First-principles data

When SnB2O3F2 (P31m) is measured, the band gap is 5.1 eV (powder, UV-vis reflectance). mBJ predicts that monoclinic SnB2O3F2 (Cm, no. 8) has a theoretical band gap of 5.72 eV.

r²SCAN+rVV10 gives the (010) surface of RhNi3Si2 (Pmc21) (20.7 Å film) a work function of 4.71 eV.

HSE06 predicts that In substituting for Sb in SbTe5 (P2/m) (1 in 4) has a substitution energy of -0.66 eV.

RPA@r²SCAN predicts that tetragonal CaZnSiGeN4 (I-4, no. 82) (remark: doubtful: it includes the strain energy of another functional's geometry) has an energy of mixing from CaZnSi2N4 and CaZnGe2N4 in the I-4 structure of 16.10 meV/atom.

r²SCAN predicts that the (110) face of orthorhombic Rb2RhCo2S4 (Fmmm, no. 69) (9.8 Å thick film) has a mean distance to the nearest neighbour of 2.438 Å, a distance between the film's outermost nuclei of 8.310 Å and a shortest distance between two atoms of 2.119 Å.

r²SCAN+D3(BJ) gives a neutral Te vacancy in AuInTe2 (Pbcn) (32-atom cell, from the pure elements) a defect formation energy of 1.62 eV.

LDA gives a 2D form of orthorhombic InCrS3 (Cmc21, no. 36) (number of layers: 2) a net moment of 0.60 μB/atom.

PET-MAD-S 1.6 (machine-learned potential) gives a neutral F interstitial in Ge8S3SeTe4 (P1) (32-atom cell, from the pure elements) (remark: doubtful: it relaxed to a cell whose proportions differ from the given one's by over 8%) a defect formation energy of -2.95 eV.

r²SCAN predicts that a Hf atom occupying a Ti lattice site (site 1 of 3) in rhombohedral Ti5Ga2N3 (R-3m, no. 166) (20% Hf doping) has a density of states within about 0.4 eV of the Fermi level of 0.434 states/eV per atom.

r²SCAN+rVV10 gives a Ti atom occupying a Nb lattice site (site 2 of 2) in hexagonal NbSe2 (P63/mmc, no. 194) (8.33% Ti doping) a lattice constant a of 3.486 Å, a lattice constant c of 25.14 Å, a mean distance from the doped site to its 6 nearest neighbours of 2.583 Å and a change in volume per atom of 0.641 %.

r²SCAN predicts that tetragonal La4CoPd3Ge4N4 (I-42m, no. 121) has an energy of formation of -1.03 eV/atom.

r²SCAN gives a Nb atom occupying a Ti lattice site (site 1 of 2) in trigonal BaSr2Ti3O9 (P-3m1, no. 164) (site fraction 1/6) a lattice constant a of 5.605 Å, a lattice constant c of 6.871 Å, a mean distance from the doped site to its 6 nearest neighbours of 1.990 Å and a change in volume per atom of 1.683 %.

r²SCAN+rVV10 gives a 2D form of CoO2 a work function of 8.01 eV.

r²SCAN gives neutral antisite B on the vanadium sublattice in orthorhombic TaVB3 (Cmcm, no. 63) (50-atom supercell, elemental reference states) a defect formation energy of 4.91 eV.

DSH gives a Cl atom occupying an O lattice site (3-fold site) in rhombohedral BaMnS2O8 (R-3, no. 148) (site fraction 1/32) a theoretical gap between filled and empty levels of 4.263 eV, a net spin moment of the cell of 21 μB and a largest spin moment on one atom of 4.568 μB.

r²SCAN+rVV10 gives the (10-10) face of trigonal Hf2Ni4ZnAl (P-3m1, no. 164) (3.5 Å thick film) a surface energy of 2.91 J/m2.